{"compound": "orthorhombic NbRuO4", "space_group": "Cmmm", "system": "(100)-plane biaxial strain: +2.4%, cell clamped out of plane", "method": "DFT-PBE", "magnetic moment [μB/atom]": 0.2}
{"compound": "orthorhombic Zr2VCN2", "space_group": "Immm", "method": "revPBE", "magnetic moment [μB/atom]": 0.2}
{"compound": "tetragonal Ba2FeNbO6 (BFN)", "space_group": "P4/mmm", "system": "(110) plane strained biaxially by -1.6%", "method": "DFT-PBEsol", "magnetic moment [μB/atom]": 0.4}
{"compound": "full-Heusler MnNi2Sb", "method": "WC", "magnetic moment [μB/atom]": 1.0, "measured": "saturation moment per atom = 0.925 μB (low-temperature magnetization)"}
{"compound": "tetragonal Ni4La2GeP3", "space_group": "P4mm", "method": "DFT-PBE", "magnetic moment [μB/atom]": 0.0}
{"compound": "spinel CdCr2O4", "space_group": "Fd-3m", "system": "spins ferromagnetic", "method": "SCAN", "magnetic moment [μB/atom]": 0.9}
{"compound": "manganese metagermanate ilmenite", "method": "LAK", "magnetic moment [μB/atom]": 0.0}
{"compound": "trigonal Pt2VSe6", "space_group": "P-3m1", "system": "with the lattice vectors of VSn2Se6", "method": "DFT (LDA)", "magnetic moment [μB/atom]": 0.1}
{"compound": "rhombohedral Sn2CoCu2Ag3", "space_group": "R3m", "method": "DFT-PBE", "magnetic moment [μB/atom]": 0.2}
{"compound": "Ni (nickel)", "system": "antiferromagnetic order between adjacent (001) planes", "method": "DFT-PBE", "magnetic moment [μB/atom]": 0.0, "measured": "Ni (Fm-3m): saturation moment per atom = 0.606 μB (at absolute zero)"}
{"compound": "HfMoSe4", "space_group": "P4/mmm", "method": "DFT (LDA)", "magnetic moment [μB/atom]": 0.3}
{"compound": "hexagonal Mn6HfSiP3", "space_group": "P-6m2", "method": "DFT-PBE", "magnetic moment [μB/atom]": 0.7}
{"compound": "tetragonal Sn2Os2Ho", "space_group": "I4/mmm", "system": "P = 1 GPa", "method": "DFT-r2SCAN", "magnetic moment [μB/atom]": 0.8}
{"compound": "trigonal MnCdSe2", "space_group": "P-3m1", "method": "DFT-PBEsol", "remark": "not the ground state", "magnetic moment [μB/atom]": 1.2}
{"compound": "orthorhombic MnNa5O4", "space_group": "Pmn21", "system": "FM ordering", "method": "DFT-PBE", "magnetic moment [μB/atom]": 0.4}
{"compound": "cubic Ru2SrBaO6", "space_group": "Fm-3m", "method": "DFT-PBEsol", "magnetic moment [μB/atom]": 0.3}
{"compound": "monoclinic CrCsP2Se7", "space_group": "C2", "method": "DFT-PBEsol", "magnetic moment [μB/atom]": 0.3}
{"compound": "L10 iron platinum", "system": "(001) plane strained biaxially by +0.8%", "method": "DFT-r2SCAN", "magnetic moment [μB/atom]": 1.8, "measured": "unstrained FePt (P4/mmm): net moment = 1.7 μB/atom"}
{"compound": "rhombohedral Ni3PbCs4F12", "space_group": "R-3m", "method": "DFT-r2SCAN", "magnetic moment [μB/atom]": 0.3}
{"compound": "orthorhombic NiPdPtCo3", "space_group": "Pmm2", "method": "revPBE", "magnetic moment [μB/atom]": 1.2}
{"compound": "tetragonal Bi2DyO4Br", "space_group": "P4/mmm", "system": "with the lattice vectors of DyBi2O4Cl", "method": "rSCAN", "magnetic moment [μB/atom]": 0.6}
{"compound": "Co2Cu2Al", "space_group": "Imm2", "system": "-1% uniaxial strain along [100]", "method": "DFT-PBEsol", "magnetic moment [μB/atom]": 0.5}
{"compound": "rhombohedral CoRu3Mo3", "space_group": "R3m", "method": "DFT-PBEsol", "magnetic moment [μB/atom]": 0.1}
{"compound": "monoclinic SnVTe4", "space_group": "P2/m", "system": "[100]–[010] shear strain: +2.25%", "method": "HSEsol", "magnetic moment [μB/atom]": 0.0}